Calculations on AlPS4 [P-42c, #112] with PBE+D3(BJ) yield a lowest optical-branch frequency at the BZ center (negative for an imaginary mode) of 69.37 cm-1, a mean clamped-ion dielectric constant of 4.649, an orientationally averaged refractive index in the long-wavelength limit of 2.156 and an optical birefringence (extraordinary minus ordinary) of -0.023.
With GGA-PBEsol, we obtain for TiMnB [Fmmm, #69] a formation energy per atom of -0.50 eV/atom.
Calculations on Sn2AsBr [Amm2, #38] (uniaxial [100] strain of +1.5%) with LDA yield an E_strain of 0.671 meV per atom and a σ (uniaxial, tension positive) of 0.693 GPa.
With LDA, we obtain for Janus SnSSe [P3m1, #156] a cell volume per atom of 23.0 A^3/atom.
Calculations on MoPt2 [Immm, #71] (+2.4% isotropic strain within the (001) plane) with PET-OMAD-S (machine-learned potential) yield a cell volume per atom of 15.4 A^3/atom. In the lab, unstrained MoPt2 (Immm) shows a volume of 14.77 Å³/atom (diffraction).
Calculations on cubic PbZrO3 with TASK (remark: doubtful) yield a hole effective mass m_h* harmonically averaged over directions of 1.627 m0.
Calculations on sphalerite-type CdTe (uniaxial [110] strain of +1.2%) with PBE0 yield a calculated energy band gap of 1.92 eV. Experimentally, unstrained CdTe (zincblende, F-43m) has a band gap of 1.56 eV (300 K).
With MACE-MPA-0 (machine-learned potential), we obtain for ordered Sn0.5Si0.5O2 [P2, #3] a cell volume per atom of 14.8 A^3/atom.
With HSE06+D4, we obtain for a 2D sheet of BiInSe3 a calculated energy band gap of 1.86 eV.
With GGA-PBEsol, we obtain for PtIrGe2 [Pmc2_1, #26] (+0.8% isotropic strain within the (001) plane) a cell volume per atom of 15.9 A^3/atom.
With GGA-PBE, we obtain for a 2D sheet of HfPt2SSe5 (uniaxial strain of -2% parallel to the shortest primitive vector) an E_strain of 3.779 meV per atom and a uniaxial membrane stress (negative in compression) of -1.489 N/m.
Calculations on Ru2Co2NiSi10 [Cm] (+3% biaxial strain in the (001) plane) with GGA-PBEsol yield a longest Co bond length in the first coordination shell of 2.380 Å and an out-of-plane strain ε_⊥ for the (001) orientation of -4.075 %.